According to Boltzmann equation in PET-MAD, on a structure that the potential relaxed and DFT didn't, Hf5N4Se4 [P2/m, monoclinic] (temperature: 300) has an off-diagonal share of the lattice thermal conductivity at 300 K in an MLIP-based BTE calculation of 2 %, a 4-phonon scattering normalised by total scattering for heat-transporting modes at 300 K (phonon Boltzmann equation, MLFF) of 5 % and a Λ at κ_cum/κ_L = 0.5 (MLP-based phonon BTE, 300 K) of 35.6 nm.
At the GW (G₀W₀@r2SCAN) level, Cs2HgI2F2 [I4/mmm, tetragonal] (start: r²SCAN) shows a computed E_g of 3.90 eV.
At the r2SCAN+D4 level, CuC4N3 [P-1] shows a volumetric mass density of 2.32 g/cm³.
According to r2SCAN, C40 VSi2 [P6222, hexagonal] has an average volume per atom of 12.5 Å3/atom. Measurements on VSi2 (P6222) find a volume of 12.82 Å³/atom (diffraction).
According to r2SCAN, BiO2 [Fm-3m] has a √⟨v_F²⟩ of 3.04 10⁵ m/s.
At the PBEsol level, HgTlBi [P3m1] (wavelength: 800, thickness: 10) shows a C*_ab of 6, a solar absorptivity of a planar surface of 24 %, a light transmittance τ_v of a layer of thickness 10 nm under daylight illumination of 15 %, a width of the energy window where the principal components of Re ε differ in sign of 0.00 eV and a reflectance contrast between polarisations at 800 nm of 5 points.
At the r2SCAN level, BiSeCl [Pnma] shows a clamped-ion dielectric permittivity ε(∞) of 8.02.
According to r2SCAN, Y2Ru2Te [P63/mmc, hexagonal] (remark: the magnetic order is undecided) has a highest magnetic moment on any atom of 0.20 μB, a magnetization of 0.00 T, an abs((N_↑ − N_↓)/(N_↑ + N_↓)) at E_F of 0.0 % and a magnetic energy difference ΔE = E_other − E_FM (lowest-energy other order) of -3 meV per magnetic atom.
At the r2SCAN level, TiCuGeAs [P4/nmm, tetragonal] shows a ΔH_f of -0.46 eV atom⁻¹.
At the HSE06 level, BaZnB2O5 [C2, monoclinic] shows a computed direct band gap of 6.01 eV.
At the r2SCAN level, SrBC3N3 [R-3c, rhombohedral] (remark: without LO-TO splitting) shows a highest phonon wavenumber at q = 0 (without LO–TO splitting) of 2166 1/cm.
According to r2SCAN+rVV10, calibrated, EuYbSnCl6 [P-6, hexagonal] has a ¹¹⁹Sn Mössbauer isomer shift of 4.42 mm/s.
At the HSE06 level, BiBO3 [Cc] shows a computed direct band gap of 4.82 eV.
According to DD-RSH-CAM, HBO2 [R3, rhombohedral] has a computed lowest direct band-to-band transition energy minus band gap in DD-RSH-CAM of 0.25 eV.
At the HSE06 level, ordered Zr0.5Ti0.5O2 [Pc, monoclinic] shows a computed direct band gap of 4.83 eV. As measured, Zr0.5Ti0.5O2 (alloy, Pbcn) has a band gap of 3.65 eV (diffuse reflectance at room temperature).
According to r2SCAN, NaLi2BrCl2 [Cmc21, orthorhombic] has a hydrostatic piezoelectric coefficient d_h of 8.2 pC/N, a minimum principal piezoelectric strain coefficient for a field along the polar axis of -17.8 pC/N, a maximum shear piezoelectric coefficient of 46.3 pC/N and a largest squared coupling factor of the thickness-shear mode of 23.4 %.